CaLaFe4Ge4 (P4/mmm) by r²SCAN → net magnetization 0.93 μ_B/atom
Ti5WMn4 (P4/mmm), at 12 GPa by MACE-MPA-0 (machine-learned potential) → cell volume per atom 13.0 Å³ per atom
ordered In0.5Ga0.5Sb (P-4m2) by PET-OMat-S (machine-learned potential) → cell volume per atom 26.5 Å³ per atom
Fe2NiW (P4/mmm) by DFT-LDA (remark: doubtful) → cell volume per atom 11.0 Å³ per atom
NbO (Pm-3m), strained +6.75% in shear between [001] and [110] by SCAN → computed bandgap 0.00 eV [measured: unstrained NbO (Pm-3m): band gap 0 eV (a metal, no gap)]
Cr2HgN (Pmmn) by r²SCAN → net magnetization 1.19 μ_B/atom
W2Co3Ag3 (Amm2) by GGA-PBEsol → computed bandgap 0.00 eV
Kr (Fm-3m) by DFT-LDA → cell volume per atom 37.8 Å³ per atom
Fe3SSe3 (R-3m) by r²SCAN → electronic DOS in a window of about ±0.4 eV centered on the Fermi energy 0.954 states/eV per atom, electron spin polarization in an energy window around E_F -23.04 %, largest single-site spin moment (m_max) 3.189 μ_B
AsRuSe (P21), ε_biax = +1% in the (001) plane by r²SCAN → E_strained − E_unstrained 3.568 meV/atom, direction-averaged in-plane stress σ_ip (positive for tension) 3.297 GPa
Sn6SiGe3 (Imm2) by r²SCAN → longest Si–neighbour distance in the first coordination sphere 2.631 angstrom
AlCu2InO4 (P2/m), ε_biax = +0.5% in the (100) plane by GGA-PBEsol → computed minimum direct band gap 1.132 eV
MoReS3Se (P3m1), at 6 GPa by DFT-LDA → electronic DOS in a window of about ±0.2 eV centered on the Fermi energy 0.558 states/eV per atom, largest single-site spin moment (m_max) 0.000 μ_B
LaNaO6Zr2 (P4/mmm) by r²SCAN → computed bandgap 3.70 eV
Pd3TaTeSe7 (Pm), +2.4% uniaxial strain along [001], other dimensions held by r2SCAN+D3(BJ) → electronic DOS in a window of about ±0.4 eV centered on the Fermi energy 0.361 states/eV per atom
HfO2 (P42/nmc), -0.8% uniaxial strain parallel to [110] by GLLB-SC → computed minimum direct band gap 7.882 eV [measured: unstrained HfO2 (phase not stated): smallest direct gap 5.9 eV]
CS2 (P63/mmc) by DFT-LDA → electronic DOS in a window of about ±0.2 eV centered on the Fermi energy 0.539 states/eV per atom, energy difference ΔE with respect to the Cmce phase 1157 meV/atom
AsGa4In3P6 (R3m) by GFN1-xTB (tight binding) → cell volume per atom 23.9 Å³ per atom
SO3 (P21/c), +4.5% shear strain between [001] and [010] by optB88-vdW → electron band mass 1.35 m_e
Al2CuIr2Ni (P4mm), -3.6% uniaxial strain parallel to [110] by HSE → electronic DOS in a window of about ±0.4 eV centered on the Fermi energy 0.277 states/eV per atom
CsRbNa2Cd2O4 (C2), -2.4% biaxial strain in the (001) plane by GGA-PBEsol → cell volume per atom 18.0 Å³ per atom
AlAsGa2P2 (I4/mmm) by GGA-PBEsol → lowest zone-centre optic mode frequency (negative when imaginary) 39.06 cm^-1
Pd5Rh (Cmmm) by r²SCAN → cell volume per atom 14.7 Å³ per atom
AlBr4Cu (I-4), with the lattice vectors of CuGaBr4 by r2SCAN-L → computed minimum direct band gap 2.681 eV [measured: unstrained AlBr4Cu (P-42c): optical gap 4.39 eV (powder, diffuse reflectance onset)]
NaGdRuH6 (F-43m) by SCAN+rVV10 → electron band mass 0.68 m_e
C18H10Cl2N2O4 (P21/c), pressure: 4 GPa by rVV10 (remark: without LO-TO splitting) → top zone-centre optical mode 3209 cm^-1
C2Hf3ScTe2 (P-3m1), P-3m1 atomic arrangement with 17% mixed pairs by rMS-RPBEl → electronic DOS in a window of about ±0.4 eV centered on the Fermi energy 0.320 states/eV per atom
TaCoGe2 (P4/nmm) by SevenNet-0 (machine-learned potential) → cell volume per atom 14.9 Å³ per atom
CrIr5 (Cmmm), magnetic moments in a 120° spiral by WC → net magnetization 0.00 μ_B/atom
AgEuMg2Si (I4mm) by r²SCAN → ΔE_f -0.36 eV atom⁻¹
C4HN5 (P21/c), +1.5% uniaxial strain parallel to [100] by r2SCAN+D3(BJ) → cell volume per atom 12.3 Å³ per atom [measured: unstrained C4HN5 (P21/c): volume 12.72 Å³/atom (200 K, diffraction)]
As3Cd2Sr2 (C2/m) by r²SCAN → cell volume per atom 26.6 Å³ per atom